Simulation summary

| crystal | symmetry | case | measured | functional | remark | result |
|---|---|---|---|---|---|---|
| VS2 | - | 2D sheet | - | PBEsol+U | - | largest single-site spin moment (m_max) 1.212 μ_B |
| ZrNiGe | F-43m, #216 | on the lattice of TiNiGe | - | DFT (PBE) | - | largest single-site spin moment (m_max) 0.000 μ_B; polycrystalline shear modulus in the Voigt-Reuss-Hill approximation 105.6 GPa; Young's modulus (Voigt–Reuss–Hill average) 274.1 GPa; C11 377.1 GPa; C12 149.7 GPa |
| V2Ni2O3F9 | C2, #5 | - | - | r2SCAN meta-GGA | - | largest single-site spin moment (m_max) 1.770 μ_B |
| Sr3Ni2As4 | C2/c, #15 | - | - | DFT (PBE) | - | largest single-site spin moment (m_max) 0.000 μ_B |
| CrCl3 | - | 2D sheet, on the lattice of CrBr3 | - | DFT (PBE) | - | largest single-site spin moment (m_max) 2.758 μ_B |
| MnPS3 | C2/m, #12 | +1.5% uniaxial strain along [010] | unstrained MnPS3 (monoclinic layered, antiferromagnetic, C2/m): ordered moment = 4.43 μB (for Mn, neutron powder diffraction) | rev-vdW-DF2 | - | largest single-site spin moment (m_max) 4.164 μ_B; ΔE vs. the undeformed cell 1.118 meV/atom; uniaxial stress (+ tensile, − compressive) 1.265 GPa |
| LaNi9Si4 | I4/mcm, #140 | - | - | DFT (PBE) | - | largest single-site spin moment (m_max) 0.000 μ_B |
| layered Li2MnO3 | - | +1.5% uniaxial strain along [100], other dimensions held | unstrained Li2MnO3 (C2/m): ordered moment = 2.296 μB (single crystal, for Mn, 10 K, single-crystal neutron diffraction) | DFT (PBEsol) | not the ground state | largest single-site spin moment (m_max) 2.422 μ_B; ΔE vs. the undeformed cell 1.657 meV/atom; uniaxial stress (+ tensile, − compressive) 4.311 GPa |
| Ag2MnOF4 | Cmcm | - | - | PBE+U | - | largest single-site spin moment (m_max) 4.530 μ_B |
| FeCl2 | C2/m, #12 | on the lattice of MnCl2 | unstrained FeCl2 (hexagonal, R-3m): ordered moment = 4.4 μB (for Fe, neutron diffraction) | HSEsol | - | largest single-site spin moment (m_max) 3.638 μ_B |
| Gd2SSe2 | P-6m2, #187 | - | - | DFT (PBE) | - | largest single-site spin moment (m_max) 6.771 μ_B |
| hexagonal close-packed Ni | - | spins alternating (0001) planes | Ni (Fm-3m): ordered moment = 0.62 μB (for Ni, neutron scattering) | DFT (PBEsol) | - | largest single-site spin moment (m_max) 0.190 μ_B; ΔE relative to the ferromagnetic (FM) start 51.82 meV per Ni atom |
| MnBi2Te4 | - | 2D sheet, +6% biaxial strain in its plane | - | WC | - | largest single-site spin moment (m_max) 4.345 μ_B |
| Mn6SnBi | P-6m2 | -3% biaxial strain in the (11-20) plane, other dimensions held | - | DFT (PBE) | - | largest single-site spin moment (m_max) 1.677 μ_B; ΔE vs. the undeformed cell 28.41 meV/atom; ⟨σ∥⟩ (tension positive) -11.77 GPa |
| Na4FeO3 | Cc, #9 | - | - | HSE06 hybrid DFT | - | largest single-site spin moment (m_max) 3.574 μ_B |
| Ba2NiTeO6 | R-3m | - | - | r2SCAN meta-GGA | - | largest single-site spin moment (m_max) 1.660 μ_B |
| NaFeO2 | C2/m | +1% biaxial strain in the (100) plane, other dimensions held | unstrained NaFeO2 (β, Pna21): ordered moment = 4.2 μB (for Fe, 290 K) | WC+U | - | largest single-site spin moment (m_max) 4.168 μ_B |
| MnCr2O4 | I41md | +3% biaxial strain in the (100) plane, other dimensions held | - | WC | - | largest single-site spin moment (m_max) 4.362 μ_B |
| TiNbO4 | I-4m2, #119 | +1.2% biaxial strain in the (001) plane | - | HSE06 hybrid DFT | - | largest single-site spin moment (m_max) 0.626 μ_B |
| ReLi2Cl6 | R-3, #148 | - | - | HSEsol | not the ground state | largest single-site spin moment (m_max) 1.866 μ_B |
| WCrO4 | Cmmm, #65 | - | - | r2SCAN meta-GGA | - | largest single-site spin moment (m_max) 2.990 μ_B |
| FeNiO2 | C2/m, #12 | +2% biaxial strain in the (100) plane | - | revPBE | - | largest single-site spin moment (m_max) 3.536 μ_B; ΔE vs. the undeformed cell 4.998 meV/atom; ⟨σ∥⟩ (tension positive) 3.176 GPa |
| CuAlCr4S8 | F-43m | - | ordered moment = 2.2 μB (for Cr, 2 K, powder neutron diffraction) | DFT-LDA | - | largest single-site spin moment (m_max) 2.679 μ_B |
| KCr3Si2O9 | Cmcm | - | - | PBE+U | - | largest single-site spin moment (m_max) 2.900 μ_B |